First-principles data

Formula, Symmetry, Case, Theory, Remark, Theoretical band gap [eV], expt.
Y6WO12, R-3, "+3% biaxial strain in the (11-20) plane, other dimensions held", HSE06, -, 4.68, -
AgCNS, C2/c, at 16 GPa, LDA, -, 1.06, "AgCNS (C2/c): band gap 3.4 eV (powder, nanostructure, diffuse reflectance)"
Ta2TiSi2C5, "P3m1, no. 156", "-4.5% biaxial strain in the (11-20) plane, other dimensions held", PBEsol, -, 0.00, -
PdCd, "P4/mmm, no. 123", -, r2SCAN+D3(BJ)-ATM, -, 0.00, -
Be2Ge2P3Sb, C2, -, HSE06, -, 1.05, -
tristrontium silicate, "P-43m, no. 215", on the lattice of Ba3SiO5, AM05, -, 2.83, -
In2AlGaS4, C2, -, r2SCAN, doubtful: this method may have relaxed the cell to another structure than the given one, 1.68, -
ordered Ti3Mo0.5W0.5Co2, "I4/mmm, no. 139", -, r2SCAN, -, 0.00, -
CaCd2ZnSe4, "R3m, no. 160", at 1 GPa, GW (G₀W₀@r2SCAN), -, 1.97, -
CuInSe2, P-4m2, -, HSE06, -, 0.68, "CuInSe2 (chalcopyrite, I-42d): band gap 1.02 eV (300 K)"
MgYPt4, "F-43m, no. 216", -, LDA, -, 0.00, -
YBiV2O8, "I-4m2, no. 119", -, GLLB-SC, -, 4.10, "Bi0.5Y0.5VO4 (alloy, I41/amd): band gap 2.7 eV (diffuse reflectance onset)"
Li2CuSn, "F-43m, no. 216", -, LDA, -, 0.00, -
ordered Ba0.5Sr1.5AuO2I, "Cm, no. 8", -, HSEsol, -, 3.49, -
Hg2SeTe, Pmm2, on the lattice of Cd2SeTe, ωB97X, "doubtful: the run may have ended in a false, metastable or unconverged electronic or spin state", 1.41, -
HgInAt4, I-4, -, HSE06, -, 0.00, -
WRu2Ni, P4/mmm, +1% uniaxial strain along [001], WC, -, 0.00, -
Sc5Co4Cu, "P4/mmm, no. 123", -, HSE06, -, 0.00, -
ordered Sn0.125Si0.875, "Cm, no. 8", -, PBEsol, -, 0.17, -
dicobalt boride, "I4/mcm, no. 140", at 8 GPa, HSE06, -, 0.00, "Co2B (I4/mcm) at ambient pressure: band gap 0 eV (a metal, no gap)"
TiFe, "Cmmm, no. 65", -, PBEsol, -, 0.00, "TiFe (CsCl type, Pm-3m): band gap 0 eV (a metal, no gap)"
FeRh3Al2, "P4/mmm, no. 123", +3% uniaxial strain along [100], HSE06, -, 0.00, -
Mo3S3Se2Te, "Cm, no. 8", -0.75% biaxial strain in the (001) plane, SCAN0, -, 2.10, -
ordered AlP0.5As0.5, "R-3m, no. 166", on the lattice of Ga2PAs, HSE06, -, 0.84, -
GaBr2I, "C2/m, no. 12", at 1 GPa, B3LYP, -, 4.02, -
pyrite iron(II) disulfide, -, at 15 GPa, DSH, -, 2.23, -
alpha-cristobalite germania, -, "+3% biaxial strain in the (110) plane, other dimensions held", HSE06, -, 5.45, "unstrained GeO2 (rutile, P42/mnm): band gap 4.68 eV (10 K, optical absorption)"
Mg5O2Te3, I-4m2, -, HSE06, -, 2.03, -
ZrAgZn2, "F-43m, no. 216", -, MS-B86bl, -, 0.00, -
BeCd3Te4, "Cm, no. 8", -, DD-r2SCANH+SOC, -, 1.93, -
TiW2, "P-3m1, no. 164", -, PBEsol, -, 0.00, -
MgCd2SeTe2, "Cm, no. 8", -, evGW0@PBEsol, -, 1.91, -